Measurements on CsAg5Te3 (P42/mnm) find a volume of 27.51 Å³/atom (diffraction). We ran DFT (r2SCAN) on CsAg₅Te₃ (P4₂/mnm) and found that its volume is 28.0 Å³/atom.

In the lab, NaOsO3 (Pnma) shows a band gap of 0.1 eV (extrapolated to 0 K, by optical conductivity). When orthorhombic perovskite NaOsO₃ is calculated with hybrid DFT (HSE06), the computed band gap is 1.73 eV.

We ran optB88-vdW on Ce₃Ga₃Ge₂O₁₀S₃ (P-62c) and found that its volume is 15.8 Å³/atom.

In experiments on TmAu2 (I4/mmm), the volume is 19.69 Å³/atom (diffraction). We ran hybrid DFT (HSE06) on TmAu₂ (I4/mmm) and found that its volume is 20.1 Å³/atom.

In the lab, BiTaO4 (phase not stated) shows a band gap of 2.7 eV. When α-BiTaO₄ (structure from r2SCAN relaxation) is calculated with HSE06 with spin-orbit coupling, the computed band gap is 4.19 eV.

In experiments on VO (Fm-3m), the cohesive energy is 1195 kJ/mol, or 6.193 eV per atom (heats of formation). When rock-salt VO (Fm-3m) is calculated with DFT (r2SCAN), the cohesive energy is 5.97 eV per atom.

In experiments on K3B6O10Cl (R3m), the volume is 12.91 Å³/atom (293 K, diffraction). When K₃B₆O₁₀Cl (R3m) is calculated with revPBE, the volume is 14.0 Å³/atom.

Experimentally, CrBr3 (R-3) has a saturation moment per atom of 0.769 μB (rhombohedral layered, single crystal, 2 K, SQUID magnetometry). When rhombohedral CrBr₃ is calculated with DFT (r2SCAN), the magnetic moment is 0.75 μB/atom.

We ran HSEsol on ErBiW₂O₉ (Pnma) and found that its formation energy is -2.39 eV/atom.

When Cs2CuCl4 (Pnma) is measured, a = 9.77, b = 7.61, c = 12.41 Å (orthorhombic, single crystal, Pnma setting, x-ray diffraction, on the paper's own axes). When Cs₂CuCl₄ (Pnma) is calculated with HSE06+D3, the lattice constant a is 9.667 Å, the lattice constant b is 7.499 Å and the lattice constant c is 12.204 Å.

We ran hybrid DFT (HSE06) on inverse spinel MgIn₂S₄ (Imma) and found that its computed band gap is 2.01 eV.

We ran G0W0 from r2SCAN, plus r2SCAN's shift by spin-orbit coupling on scheelite-type BaWO₄ (I4₁/a) (structure from r2SCAN relaxation) and found that its computed band gap is 7.31 eV.

Measurements on CdS (F-43m) find a = 5.818 Å (β (cubic)). When hawleyite (CdS) is calculated with HSEsol, the lattice constant a is 5.818 Å.

We ran r2SCAN0 on Cd₁₂Ge₁₇B₈O₅₈ (P-4) and found that its formation energy is -1.93 eV/atom.

Measurements on InAs (F-43m) find a zone-centre LO phonon of 236 cm⁻¹ (Raman). When zinc-blende InAs (F-43m) is calculated with HSEsol, the highest phonon at Γ with LO-TO splitting is 242 cm⁻¹ and the LO phonon at Γ is 242 cm⁻¹.

In experiments on BeH2 (Ibam), a = 4.16, b = 9.082, c = 7.707 Å (diffraction, on the paper's own axes). We ran DFT (r2SCAN) on α-BeH2 (Ibam) and found that its lattice constant a is 4.107 Å, its lattice constant b is 8.961 Å and its lattice constant c is 7.641 Å.

We ran r2SCANh on BaMnF₄ (Cmc2₁) and found that its bulk modulus is 59 GPa.

Experiment gives AgI (F-43m) a volume of 34.31 Å³/atom (diffraction). When AgI (F-43m) is calculated with hybrid DFT (HSE06), the volume is 36.3 Å³/atom.

Experimentally, TlS (I4/mcm) has a = 7.77, c = 6.79 Å. We ran r2SCAN-L on TlSe-type TlS and found that its lattice constant a is 7.882 Å and its lattice constant c is 6.945 Å.

When Zn₂Mo₃O₈ (P6₃mc) is calculated with SCAN, the formation energy is -2.00 eV/atom.

Experimentally, Ni2ZrSn (Fm-3m) has a = 6.266 Å (diffraction). When L21 Ni₂ZrSn is calculated with PBE0, the lattice constant a is 6.253 Å.

When CuGaTe2 (I-42d) is measured, the bulk modulus is 51.5 GPa (from speeds of sound). We ran r2SCAN+D3 on chalcopyrite CuGaTe₂ and found that its bulk modulus is 58 GPa.

In experiments on GdPdBi (F-43m), the Young's modulus is 102 GPa (half-Heusler, polycrystal, spark plasma sintered, PEM). We ran BEEF-vdW on half-Heusler GdPdBi and found that its isotropic shear modulus is 31.3 GPa, its isotropic Young's modulus is 81.2 GPa, its isotropic Poisson's ratio is 0.298, its elastic constant C11 is 107 GPa, its elastic constant C12 is 46.9 GPa and its elastic constant C13 is 46.9 GPa.

When Pb₂NbO₂(SeO₃)₂Cl (P2₁) is calculated with HSEsol, the formation energy is -1.49 eV/atom.

Measurements on CoSi (P213) find a formation enthalpy of -100.42 kJ/mol. When B20 CoSi (P213) is calculated with DFT (PBEsol), the formation energy is -0.73 eV/atom.

Experiment gives NaCrSi2O6 (C2/c) a volume of 10.47 Å³/atom (diffraction). When NaCrSi2O6 (C2/c) is calculated with revPBE+D3, the volume is 10.6 Å³/atom.

When α-Rh₂O₃ is calculated with PET-OMATPES (a learned potential that was trained on r2SCAN), at its own relaxed structure and not DFT's, the volume is 10.6 Å³/atom.

When Zr₂SnC MAX phase (P6₃/mmc) is calculated with MS2, the bulk modulus is 136 GPa.

When YNi (Pnma) is measured, a = 7.12 Å (single crystal, single-crystal rotation and Weissenberg X-ray photographs, on the paper's own axes). When FeB-type YNi (Pnma) is calculated with BEEF-vdW, the lattice constant a is 7.105 Å, the lattice constant b is 4.199 Å and the lattice constant c is 5.486 Å.

In the lab, ThOS (P4/nmm) shows a band gap of 2.22 eV (single crystal, single-crystal optical absorption). We ran PBE0 on ThOS (P4/nmm) (structure from r2SCAN relaxation) and found that its computed band gap is 2.74 eV.

Measurements on Fe2Mo3O8 (P63mc) find a volume of 11.20 Å³/atom (diffraction). When Fe₂Mo₃O₈ (P6₃mc) is calculated with DFT (PBE), the volume is 11.2 Å³/atom.

We ran r2SCANh on CsBiGeS₄ (P2₁/c) and found that its formation energy is -0.78 eV/atom.